Simulation summary

Task: estimate the r2SCAN meta-GGA result for Ga4SnO8 (C2/m).
Answer: formation energy -2.03 eV per atom

Task: estimate the a learned potential, at 300 K with vibrations, on a structure that the potential relaxed and DFT didn't result for OsSi (P213).
Answer: volume at 300 K with vibrations by a learned potential 13.39 Å³ per atom
When it is measured, the volume is 13.22 Å³/atom (diffraction).

Q: What does r2SCAN+rVV10 give for the (001) surface of BaScSb (P4/nmm)?
A: The work function is 2.25 eV.

Q: What does r2SCAN+rVV10 give for ordered Ga0.2Al0.8As (P3m1)?
A: The volume is 22.7 Å³ per atom.

Task: estimate the r2SCAN meta-GGA result for Mg3Al2B10 (P6/mmm).
Answer: shear modulus 136 GPa and Young's modulus 324 GPa

Q: What does r2SCAN meta-GGA give for rock-salt MnN (Fm-3m)?
A: The volume is 9.2 Å³ per atom.

Q: What does r2SCAN+rVV10 give for the (10-1) surface plane of CsInSb4 (C2)?
A: The surface energy is 0.43 J/m².

Q: What does r2SCAN meta-GGA give for AcH2 (Fm-3m)?
A: The formation energy is -0.69 eV per atom.

Q: What does r2SCAN meta-GGA give for Fe4Ga11Ge (P2/m)?
A: The density is 7.08 g/cm³, the energy above competing phases is 28 meV/atom, the cohesive energy is 3.43 eV/atom and the states at Fermi level is 0.15 per eV per atom.

Q: What does a fit to the RPA's screening (on r2SCAN's bands) give for GeSi5 (Pmma)?
A: The inverse range of the screening is 1.22 Å⁻¹.

Task: estimate the HSEsol result for Cs2ZnO2 (Ibam).
Answer: magnetic moment 0.00 μB per atom

Task: estimate the r2SCAN meta-GGA result for La4In3 (I4/mmm).
Answer: formation energy -0.55 eV per atom